PtNi3Ge2 in P4mm, tetragonal
functional: mBEEF
remark: doubtful: it includes the strain energy of another functional's geometry
E_f: -0.39 eV/atom

La2Ge2Se in R-3m, rhombohedral, at p = 2 GPa
functional: PET-OMAD-S (machine-learned potential)
remark: without LO-TO splitting
ω_max(Γ): 210 cm⁻¹

CsSiH3 in P21/m, monoclinic
functional: r²SCAN
average volume per atom: 21.3 A^3/atom

MgTe in Cm, monoclinic
functional: r²SCAN
average volume per atom: 33.8 A^3/atom
expt.: MgTe (P63mc): volume = 32.42 Å³/atom (diffraction)

BiSeBr in P21/m, monoclinic
functional: HSE06+D3(BJ)
average volume per atom: 30.2 A^3/atom

ordered Mg0.2Cd0.2Zn0.6S in R3m, rhombohedral, [1-100] axis strained uniaxially by +2%
functional: GGA-PBEsol
total (electronic + ionic) dielectric constant: 8.9

HfTiBS in P-3m1, trigonal
functional: MVS
density of states N(E) averaged over approximately EF ± 0.2 eV: 0.422 states/eV per atom

FeMo2Mn in F-43m, cubic
functional: HSE06
density of states N(E) averaged over approximately EF ± 0.2 eV: 0.702 states/eV per atom
spin polarization P close to the Fermi level: -57.42 %
highest spin magnetic moment among all atomic sites: 4.019 μB

GePtO4 in I41md
functional: SevenNet-l3i5+D3(BJ) (machine-learned potential)
min. optical phonon freq. at Γ (imag. as negative): -28.99 cm⁻¹

Ga4C3 in R-3m, rhombohedral, (0001)-plane biaxial strain: +1.6%, cell clamped out of plane
functional: HSE06
mean distance to the closest neighbouring atom: 2.025 angstrom
shortest Ga nearest-neighbour distance: 1.986 angstrom
longest Ga–X distance (X = first-shell neighbor): 2.226 angstrom

Mg3Hf3Ir3InGa2 in Imm2, orthorhombic
functional: GGA-PBEsol
bulk elastic modulus: 152 GPa

Rb3LuCl6 in R-3
functional: HSE06
crystallographic density Dx: 3.004 g cm⁻³
mean distance to the closest neighbouring atom: 2.810 angstrom
cell parameter a: 8.095 angstrom
lattice constant c: 18.82 angstrom
Lu-site bond length averaged over the 6 nearest neighbours: 2.602 angstrom

ordered Sc2Hf0.5Ti0.5Ir3 in C2/m, monoclinic
functional: GGA-PBEsol
average volume per atom: 16.1 A^3/atom

Ge3C in P3m1
functional: GGA-PBEsol
average volume per atom: 18.4 A^3/atom

B5N4As in I-4, tetragonal
functional: GGA-PBEsol
hole effective mass mh* harmonically averaged over directions: 0.613 m₀
arithmetic mean of the Voigt and Reuss shear moduli: 271.3 GPa
aggregate Young's modulus Y (VRH): 622.0 GPa
single-crystal elastic constant C11: 621.6 GPa
single-crystal elastic constant C12: 104.7 GPa

CsLi2BiBr6 in R-3, rhombohedral, -0.5% equibiaxial strain in (10-10)
functional: r²SCAN
average volume per atom: 37.1 A^3/atom

YIn2ScN4 in Pm, monoclinic
functional: HSE06
remark: without LO-TO splitting
ω_max(Γ): 632 cm⁻¹

Nb3Rh in Pm-3n
functional: HSE06
remark: doubtful: it includes the strain energy of another functional's geometry
E_f: -0.41 eV/atom

PbHg4Se2Te3 in I-4m2
functional: PET-MAD-S 1.6 (machine-learned potential)
E_f: -0.22 eV/atom

KIF2 in P63/mmc, hexagonal
functional: LDA+SOC
remark: without LO-TO splitting
ω_max(Γ): 479 cm⁻¹

ordered Ba1.5Sr0.5H3Br in Cm, monoclinic
functional: r²SCAN
average volume per atom: 20.9 A^3/atom

K2FCl in R-3m, rhombohedral
functional: r²SCAN
min. optical phonon freq. at Γ (imag. as negative): 109.2 cm⁻¹

CdSc3N in Pm-3m, cubic
functional: r²SCAN
remark: without LO-TO splitting
ω_max(Γ): 436 cm⁻¹

AgMgAlTe3 in Cm, monoclinic
functional: r²SCAN
CBM effective mass: 0.19 m₀

ZrNbCO in P4/mmm
functional: r²SCAN
calculated VBM–CBM gap: 0.00 eV

Ba2MgAu in P4/mmm
functional: GGA-PBEsol
Debye temperature from elastic constants: 150.8 K

PbGeSi2O8 in Immm, orthorhombic
functional: B3LYP
calculated VBM–CBM gap: 3.40 eV

AgInSe2 in P3m1, trigonal
functional: GGA-PBEsol
density of states N(E) averaged over approximately EF ± 0.2 eV: 0.181 states/eV per atom
arithmetic mean of the Voigt and Reuss shear moduli: 9.97 GPa
aggregate Young's modulus Y (VRH): 28.08 GPa
single-crystal elastic constant C11: 67.51 GPa
single-crystal elastic constant C12: 51.39 GPa
single-crystal elastic constant C13: 36.21 GPa

NaAlSiSe4 in I-4
functional: r²SCAN
remark: without LO-TO splitting
ω_max(Γ): 422 cm⁻¹

BAl3P2As2 in Pmm2, orthorhombic
functional: PET-OMat-S (machine-learned potential)
remark: without LO-TO splitting
ω_max(Γ): 602 cm⁻¹

B20 MnSi in P213, +2.25% biaxial strain in the (001) plane
functional: HSE06
density of states N(E) averaged over approximately EF ± 0.2 eV: 0.369 states/eV per atom
spin polarization P close to the Fermi level: -26.67 %
highest spin magnetic moment among all atomic sites: 3.185 μB
expt.: unstrained MnSi (cubic B20, P213): ordered moment = 0.4 μB (for Mn, helimagnetic ordered state)

ordered Si0.5Ge0.5 in P3m1, trigonal
functional: B3LYP
remark: without LO-TO splitting
ω_max(Γ): 410 cm⁻¹
expt.: Si0.5Ge0.5 (diamond-type random alloy, Fd-3m): highest zone-centre phonon = 490 cm⁻¹ (film, 300 K, Raman scattering)